r²SCAN predicts that tetragonal CdIn2Se4 [P-42m, #111] (+1% biaxial strain in the (001) plane) has an energy relative to the unstrained cell of 0.920 meV/atom and a mean in-plane stress, positive in tension of 0.517 GPa.
HSE predicts that tetragonal ZnCr2O4 [I41/amd, #141] has a calculated band gap of 4.34 eV.
GGA-PBE gives an atomically thin sheet of AgP2BiSe6 (remark: doubtful) an ionization energy of 5.72 eV.
LDA+U gives rhombohedral NaCuTaNbO6 [R3, #146] (remark: doubtful) a hole mass (harmonic mean over directions) of 3.602 m_e.
MS2 predicts that rhombohedral GaAlP2 [R3m, #160] has a volume of 20.3 Å³ per atom.
GGA-PBEsol gives orthorhombic CaMgAsI [Pmm2, #25] a lowest optical phonon at the zone centre (negative if imaginary) of 32.81 cm⁻¹.
GGA-PBEsol predicts that beta-GeTe has a calculated smallest direct gap of 0.193 eV.
vdW-DF-cx predicts that monoclinic Mo4STe7 [Cm, #8] has an electron effective mass of 0.65 electron masses.
PBE+D3(BJ) gives rhombohedral Bi2S3 [R-3m, #166] a density of 6.708 g/cm³, a mean distance to the nearest neighbour of 2.778 Å, a lattice constant a of 4.013 Å, a lattice constant c of 27.39 Å and a mean distance from the S site to its first shell of neighbours of 2.848 Å. Experiment gives Bi2S3 (bismuthinite, Pnma) a density of 6.78 g/cm³.
GGA-PBEsol gives orthorhombic CuInSe2 [Fdd2, #43] a volume of 24.9 Å³ per atom. Measurements on CuInSe2 (I-42d) find a volume of 24.30 Å³/atom (293 K, diffraction).
GGA-PBE predicts that WMo3S8 [Pmm2] (remark: doubtful: it includes the strain energy of another functional's geometry) has a formation energy of -0.87 eV per atom.
PET-OMat-S (machine-learned potential) gives C [Ia-3] a volume of 5.6 Å³ per atom. Experimentally, C (Fd-3m) has a volume of 5.67 Å³/atom (diffraction).